crystal, space group, case, measured, theory, remark, ionization potential (IP) [eV]
CuPt-ordered GaAs0.5Sb0.5, -, "(11-20) surface plane, 10.6 Å film", -, PBE, -, 4.67
FeMg2SrH8, P-3m1, "(10-10) surface plane, 3.9 Å film", -, HSE06, doubtful, 5.24
InGaAsSb, R3m, "(11-20) surface, 6.6 Å film", -, RPBE, -, 4.69
SnSi2Ge3, Cm, "(0 1 0) surface plane, 4.0 Å film, hydrogen-capped", -, PBEsol, -, 4.92
sphalerite ZnTe, -, "(1 1 0) surface plane, 4.4 Å film", ionisation energy = 5.76 eV ((110) face), r2SCAN, -, 5.62
ordered Cd0.5Hg0.5S, -, "(11-20) film, about 8 Å thick", -, HSE06, -, 6.51
ordered Sb2Se1.5Te1.5, Cm, "sheet, 1 layer", -, PBE+D3(BJ), doubtful, 4.87
wurtzite CuCl, P63mc, "(11-20) surface, 3.8 Å film", -, PBE+D3(BJ), -, 4.01
wurtzite InAs, P63mc, "(11-20) surface, 8.7 Å film", InAs (F-43m): ionisation energy = 5.3 eV (photoemission threshold), PBE+D3(BJ), -, 4.99
HfSnS4, C2/m, "sheet, 2 layers", -, PBE+D3(BJ), -, 6.51
ordered Ge0.75Si0.25, P63mc, "(10-10) surface plane, 13.7 Å film, hydrogen-capped", -, HSE06, -, 4.76
WZ AlAs, -, "(10-10) surface plane, 10.5 Å film", AlAs (F-43m): ionisation energy = 6 eV, PBE+D3(BJ), -, 5.24
ZnPS3, C2/m, "sheet, 1 layer", -, rev-vdW-DF2, -, 5.97
AlSc5N6, C2/m, "(1 0 0) surface plane, 20.1 Å film", -, PBE, -, 3.36
BiSb3Se2Te4, Cm, "sheet, 2 layers", -, r²SCAN+D4, doubtful, 4.85
ilmenite-type ZnTiO3, R-3, "(0001) surface, 9.2 Å film", -, PBE+U, -, 6.18